Lu (space group P63/mmc), at 4 GPa | r2SCAN | lowest optical phonon at the zone centre (negative if imaginary) 73.25 cm⁻¹ | resistivity from phonons at 300 K (in the basal plane) 66.42 μΩ cm | resistivity from phonons at 300 K (along c) 28.73 μΩ cm | electron-phonon coupling constant λ 0.721 | electrons' mean free path at 300 K 2.292 nm; vs experiment: Lu (P63/mmc) at ambient pressure: resistivity 76.6 μΩ cm (in the basal plane, 295 K, handbook value), resistivity 34.7 μΩ cm (along c, 295 K, handbook value), electron–phonon coupling constant 0.31